When Ni_Cu in Cu2TlTe2 [I4/mmm] (1 out of 10) is calculated with DFT (PBE), the lattice constant a is 4.005 Å, the mean distance from the doped site to its 8 nearest neighbours is 2.697 Å and the change in volume per atom is -0.910 %.
When Te_As in chalcopyrite MgSiAs2 (1 out of 16) is calculated with r2SCAN meta-GGA, the lattice constant a is 5.920 Å, the lattice constant c is 10.87 Å, the mean distance from the doped site to its 4 nearest neighbours is 2.732 Å and the change in volume per atom is 1.880 %.
In experiments on GeP (C2/m), a = 15.14, b = 3.638, c = 9.19 Å (on the paper's own axes). In experiments on GeP (tetragonal high-pressure phase (distorted NaCl), quenched, I4mm), the density is 4.9 g/cm³ (X-ray density). When GeP [C2/m] is calculated with PBE+D3(BJ), the lattice constant a is 14.41 Å, the lattice constant b is 3.689 Å, the lattice constant c is 8.976 Å, the density is 4.361 g/cm³, the mean distance to the nearest neighbour is 2.367 Å and the β of the conventional cell is 97.29 °.
We ran DFT (PBEsol) on Ge_Sb in In3P2Sb [P3m1] (biaxially strained by +2% in the (0001) plane ({111} in cubic notation), substituted fraction 1/4) and found that its lattice constant a is 4.378 Å, its lattice constant c is 10.45 Å, its mean distance from the doped site to its 4 nearest neighbours is 2.625 Å and its change in volume per atom is -0.327 %.
When Mn2FeCo3Ni6 [Pmm2] is calculated with DFT (PBE), the lattice constant a is 3.547 Å, the lattice constant b is 3.549 Å and the lattice constant c is 10.71 Å.
When Nb2AlC (P63/mmc) is measured, a = 3.103, c = 13.83 Å. When Nb2AlC MAX phase [P63/mmc] is calculated with DFT (PBE), the lattice constant a is 3.116 Å and the lattice constant c is 13.93 Å.
We ran DFT (PBEsol) on Au_Ni in B20 NiSi [P213] (Au doping level: 6.25%) and found that its lattice constant a is 4.514 Å, its mean distance from the doped site to its 7 nearest neighbours is 2.558 Å and its change in volume per atom is 3.057 %.
When Pb4C3Ge [P-4m2] is calculated with r2SCAN meta-GGA, the lattice constant a is 3.871 Å and the lattice constant c is 11.64 Å.
We ran DFT (PBEsol) on Te_As in CuAu-ordered GaP0.5As0.5 (1 out of 8) and found that its lattice constant a is 3.956 Å, its lattice constant c is 5.582 Å, its mean distance from the doped site to its 4 nearest neighbours is 2.664 Å and its change in volume per atom is 2.362 %.
We ran DFT (PBE) on Cl substituting for Te (next to 4 Cd) in MgCd2Te3 [P3m1] (1 in 12) and found that its lattice constant a is 4.671 Å, its lattice constant c is 11.36 Å, its mean distance from the doped site to its 4 nearest neighbours is 2.876 Å and its change in volume per atom is 0.400 %.
Experiment gives SnSb2Te4 (R-3m) a = 4.31, c = 41.7 Å (hR7, electron diffraction) and a density of 6.493 g/cm³ (trigonal, calculated from lattice parameters). We ran rev-vdW-DF2 on SnSb2Te4 [R-3m] and found that its lattice constant a is 4.365 Å, its lattice constant c is 41.55 Å, its density is 6.341 g/cm³, its mean distance to the nearest neighbour is 3.084 Å and its mean spacing of the layers is 13.85 Å.
When Y substituting for Hf in HfZrO4 [P21/m] (1 in 4) is calculated with DFT (PBEsol), the lattice constant a is 5.147 Å, the lattice constant b is 3.598 Å, the lattice constant c is 7.249 Å, the mean distance from the doped site to its 4 nearest neighbours is 2.219 Å and the change in volume per atom is 2.231 %.
When vanadium replacing Ti (site 1 of 3) in SrPb2Ti3O9 [P4mm] (V doping level: 16.7%) is calculated with DFT (PBE), the lattice constant a is 3.844 Å, the lattice constant c is 13.77 Å, the mean distance from the doped site to its 5 nearest neighbours is 1.903 Å and the change in volume per atom is 0.489 %.
When As_Te in Cd3Se2Te [P3m1] (1 out of 4) is calculated with r2SCAN meta-GGA, the lattice constant a is 4.385 Å, the lattice constant c is 10.91 Å, the mean distance from the doped site to its 4 nearest neighbours is 2.601 Å and the change in volume per atom is -2.100 %.
We ran r2SCAN meta-GGA on a 2D sheet of GaSe and found that its lattice constant a is 3.769 Å and its height between the outermost atoms is 4.753 Å.
We ran DFT (PBEsol) on Si_P (next to 2 Al and 2 In) in InGaAlP3 [Imm2] (1 out of 15) and found that its lattice constant a is 3.914 Å, its lattice constant b is 3.969 Å, its mean distance from the doped site to its 4 nearest neighbours is 2.477 Å and its change in volume per atom is 0.548 %.